Within r2SCAN+rVV10, C₁₂H₁₁Cl₃CoN₆ (space group P-1) (1 GPa) is found to have an average volume per atom of 10.9 Å³/atom. Experiment gives C12H11Cl3CoN6 (P-1) at ambient pressure a volume of 11.87 Å³/atom (100 K, diffraction).

Within DFT-r2SCAN, chalcopyrite MgSiP₂ (space group I-42d) (+1% strain applied along the [100] axis) is found to have an average volume per atom of 20.8 Å³/atom. Experiment gives unstrained MgSiP2 (I-42d) a volume of 20.65 Å³/atom (diffraction).

Within DFT-HSE06, o-MAX TiMo₂AlC₂ is found to have an average volume per atom of 11.9 Å³/atom.

HfNb₂MoAs₄ (space group Pmm2) was studied in PET-OMAD-S (machine-learned potential), where its average volume per atom equals 17.2 Å³/atom.

Within DFT (LDA), SrSbO₃ (space group C2/m) is found to have an average volume per atom of 14.2 Å³/atom.

Within SevenNet-l3i5 (machine-learned potential), Ni₄Co₂AuIn₃ (space group Pm) (ε_biax = +0.75% in the (001) plane) is found to have an average volume per atom of 15.9 Å³/atom.

Within r2SCAN+D3(BJ), CH₄N₂O (space group P2₁/c) is found to have an average volume per atom of 8.6 Å³/atom.

Mg₂SbN₃ (space group C2/c) was studied in AM05, where its average volume per atom equals 13.1 Å³/atom.